| formula | symmetry | system | measured | theory | remark | result |
|---|---|---|---|---|---|---|
| La8AsP3Sb4 | I4/mmm | - | - | DFT (r2SCAN) | - | density 5.727 g/cm³; mean distance to the nearest neighbour 3.165 Å; lattice constant a 8.976 Å; lattice constant c 12.71 Å; mean distance from the La site to its 6 nearest neighbours 3.175 Å |
| ordered GaTe0.5Se0.5 | P3m1 | ordering with P3m1 symmetry, 0% of pairs unlike | - | HSE06+D3 | - | density 5.161 g/cm³; mean distance to the nearest neighbour 2.506 Å |
| Mn3Pt2Pd5 | P4/mmm | - | - | DFT (PBEsol) | - | density 12.50 g/cm³; mean distance to the nearest neighbour 2.672 Å; lattice constant a 2.791 Å; lattice constant c 18.53 Å; mean distance from the Mn site to its 12 nearest neighbours 2.698 Å |
| Y2MnAl4Ge2 | I4/mmm | - | - | DFT (PBEsol) | - | density 4.872 g/cm³; mean distance to the nearest neighbour 2.633 Å; lattice constant a 4.094 Å; lattice constant c 19.76 Å; mean distance from the Mn site to its 8 nearest neighbours 2.444 Å |
| VRu2WN4 | P3m1 | - | - | DFT (r2SCAN) | - | density 10.53 g/cm³; mean distance to the nearest neighbour 2.066 Å; lattice constant a 2.829 Å; lattice constant c 11.21 Å; mean distance from the W site to its 6 nearest neighbours 2.141 Å |
| SrCu2O2 | I41/amd | - | density 5.54 g/cm³ (single crystal, X-ray density, X-ray diffraction), a = 5.48, c = 9.82 Å | DFT (PBEsol) | doubtful | density 5.705 g/cm³; lattice constant c 9.779 Å |
| TiWRu2Si4 | P2/m | - | - | DFT (r2SCAN) | - | density 8.091 g/cm³; mean distance to the nearest neighbour 2.473 Å; lattice constant a 5.262 Å; lattice constant b 2.920 Å; lattice constant c 7.295 Å; β of the conventional cell 90.13 ° |
| La2ZnPtO6 | R-3 | - | - | DFT (PBEsol) | - | density 8.543 g/cm³; mean distance to the nearest neighbour 2.089 Å; lattice constant a 5.701 Å; lattice constant c 13.14 Å; shortest distance from Pt to another atom 2.014 Å |